DFT results

| crystal | symmetry | method | result | expt. |
|---|---|---|---|---|
| thallium indium sulfide TlIn3S5 | No. 12 | r2SCAN | electronic permittivity by r2SCAN 6.99 | - |
| La3VO6 | Cmc21 | r2SCAN+U+rVV10 | theoretical band gap 1.32 eV | - |
| tetradymite-type Sb2Te2Se | No. 166 | vdW-DF3-opt2 | theoretical band gap 0.00 eV | band gap = 0.34 eV (296 K, optical transmission) |
| zirconium copper nitride Zr4Cu2N | No. 227 | r2SCAN | volume 16.6 Å³ per atom | - |